formula	space group	case	functional	mean atomic volume [Å³/atom]	observed
ZnMg3O4	#44	-	r2SCAN	11.0	-
GaAl2Pd3O6	#12	-	MACE-MPA-0 (machine-learned potential)	11.2	-
TiAg	Pmma	+1.2% biaxial strain in the (010) plane	EAM (force field)	18.0	unstrained TiAg (P4/mmm): volume = 17.17 Å³/atom (diffraction)
Al3InP3As	#38	P = 2 GPa	PBEsol	21.7	-